- GaInSe3 (P6_3/mmc): DFT-PBEsol volume 24.6 Å³ per atom
- Ge2HfO8Si (C2/m), C2/m order with 33% unlike pairs: DFT-HSE06 volume 9.7 Å³ per atom
- Ag3AlCo4 (Cm), no spin: DFT-PBEsol volume 12.9 Å³ per atom
- CoCu4Nb (F-43m): DFT-HSE06 (remark: doubtful: a missing or small moment may come from starting with too little spin, or none) volume 12.4 Å³ per atom
- antimony(III) chloride (P-31m): rVV10 volume 29.5 Å³ per atom
- monoclinic benzene (C6H6): rVV10 volume 9.2 Å³ per atom [experimental value: volume = 8.37 Å³/atom (120 K, diffraction)]
- AgAl6AuTi8 (I4/mmm): DFT-PBEsol volume 15.8 Å³ per atom
- AgCuNiO2 (Pnma): PBE+U volume 12.8 Å³ per atom
- ordered Hf0.5Zr0.5SiC2 (P3m1): DFT-PBEsol volume 13.1 Å³ per atom
- IrSi (Pmmn): DFT-PBEsol volume 13.5 Å³ per atom [experimental value: IrSi (Pnma): volume = 13.99 Å³/atom (diffraction)]
- GeHfSi2W2 (Amm2): DFT-PBEsol volume 15.3 Å³ per atom
- Pb4Se2SnTe3 (Imm2): LAK volume 36.1 Å³ per atom
- AsSnTe3 (P2_1/m): DFT-r2SCAN volume 32.2 Å³ per atom
- Rb2PdPtO4 (C2), C2 order: DFT-r2SCAN volume 21.5 Å³ per atom
- mercury(II) chloride (Pnma): r²SCAN+D3(BJ) volume 26.8 Å³ per atom [experimental value: volume = 27.37 Å³/atom (diffraction)]
- BaLa2O4 (Cmcm): DFT-PBEsol volume 17.9 Å³ per atom
- A15 trivanadium silicide, +1% uniaxial strain along [110]: DFT-r2SCAN volume 12.9 Å³ per atom [experimental value: unstrained V3Si (Pm-3n): volume = 13.15 Å³/atom (diffraction)]
- Cs2InCl5 (P4/mmm): DFT (LDA) volume 32.1 Å³ per atom
- Sr3Sc2HfO9 (P-3m1): DFT-r2SCAN volume 13.9 Å³ per atom
- Co2O4PtSi (Fmm2): DFT-r2SCAN volume 12.0 Å³ per atom
- Ge3Sc5 (P6_3/mcm): r²SCAN+SOC volume 20.1 Å³ per atom
- Pb2Se5Zn3 (R3m), at 3 GPa: DFT-PBEsol volume 26.0 Å³ per atom
- lithium hexafluorohafnate (P312): DFT-r2SCAN volume 11.3 Å³ per atom [experimental value: Li2HfF6 (P-31m): volume = 11.06 Å³/atom (293 K, diffraction)]
- I4LiNi (P2/m): rev-vdW-DF2 volume 29.2 Å³ per atom